First-principles data

A (110) film of TlI (about 15 Å thick) was studied in PBEsol, where its lattice constant a equals 4.137 Å, its lattice parameter b equals 5.851 Å, its average distance from each atom to its closest neighbor equals 3.496 Å and its thickness between the outermost atoms equals 11.66 Å. WMoTe₄ [Cm, No. 8] was studied in PBE+D3(BJ), where its hole effective mass mh* harmonically averaged over directions equals 1.438 m_0, its GH equals 36.07 GPa, its E_VRH equals 86.47 GPa and its Hill-averaged Poisson ratio equals 0.199. The point defect Ge_B in a sheet of BSb (1/16 substitution) was studied in PW91, where its net spin magnetic moment per cell equals 1 μ_B and its max. atomic spin moment ms equals 0.061 μ_B. The point defect Ga_Zn in Na₂ZnGeO₄ [C2/m, No. 12] (1/4 substitution) was studied in BLYP, where its calculated largest eigenvalue gap in the neighborhood of the Fermi level equals 1.620 eV and its calculated electronic gap between occupied and empty levels equals 0.000 eV. In experiments on Zn (P63/mmc), the plasma energy is 10 eV. Within PBEsol, hcp Zn [P6₃/mmc, No. 194] is found to have a density of states N(E) averaged over approximately EF ± 0.4 eV of 0.208 states/eV per atom, a ħω_p (directional average) of 9.307 eV, a basal-plane Drude plasma energy ħω_p of 8.622 eV, an unscreened plasma frequency along c of 10.54 eV, an orientationally averaged ρλ figure of merit of 9.005 10⁻¹⁶ Ω m² and a resistivity–mean free path product in the basal plane of 10.10 10⁻¹⁶ Ω m². When bulk Al2O3 (α, R-3c) is measured, the band gap is 8.8 eV (300 K). Within HSE06@PBE, θ-Al₂O₃(100) surface [C2/m, No. 12] (film thickness 17.0 Å) is found to have a calculated smallest valence-to-conduction band gap at the same k-point of 6.545 eV. When MgGeN2 (Pna21) is measured, the band gap is 4.28 eV (film, optical transmittance). orthorhombic MgGeN₂(100) surface [Pna2₁, No. 33] (film thickness 8.2 Å) was studied in HSE06@PBE, where its calculated energy band gap equals 2.61 eV. alpha-Sn(110) surface (H-capped slab of thickness 9.3 Å) was studied in PBEsol, where its surface energy γ relative to the bulk crystal and gas-phase H₂ equals 0.479 J m-2. Experiment gives bulk GaSe (2H epsilon layered hexagonal, P-6m2) a smallest direct gap of 2.02 eV (300 K, optical absorption). A sheet of GaSe [P-6m2] (2 layers) was studied in PBE0@PBE, where its calculated smallest valence-to-conduction band gap at the same k-point equals 2.919 eV. As substituting for Se in 1T-HfSe2 [P-3m1] (1 in 18) was studied in r2SCAN+D3(BJ) (remark: doubtful), where its substitution energy E_sub equals 2.25 eV. Ba2AlTaO6 [P4/mmm] was studied in PBE, where its lattice constant a equals 4.032 Å and its lattice parameter c equals 8.091 Å. The (110) surface of Sc3InN4 [P4/mmm] (4.6 Å film) was studied in PBE, where its surface energy per unit area equals 0.99 J m-2. GaInAsBi(112̄0) surface [R3m, No. 160] (film thickness 8.9 Å) was studied in PBE, where its average distance from each atom to its closest neighbor equals 2.602 Å, its film thickness t from the outermost nuclear positions equals 7.553 Å and its separation of the closest pair of atoms equals 2.459 Å. When Rb2S (Fm-3m) is measured, the formation enthalpy is -362 kJ/mol (298 K, thermochemical tables). Within PBE+D4, antifluorite Rb₂S [Fm3̄m, No. 225] (remark: doubtful: it includes the strain energy of another functional's geometry) is found to have an enthalpy of formation of -1.06 eV/atom. The point defect As_Ge (site 4 of 4) in Sn₃Ge₄Si₅ [P3m1, No. 156] (1/12 substitution) was studied in LDA, where its lattice constant a equals 4.052 Å, its lattice parameter c equals 20.06 Å, its mean distance between the dopant and its 4 nearest neighbours equals 2.481 Å and its relative change in volume per atom equals 0.174 %. Within PET-OMat-S+D3(BJ) (machine-learned potential), Hf₃Zr₂S₉Se [Cm, No. 8] (remark: without LO-TO splitting) is found to have a maximum zone-center phonon frequency (no LO-TO splitting) of 338 cm⁻¹.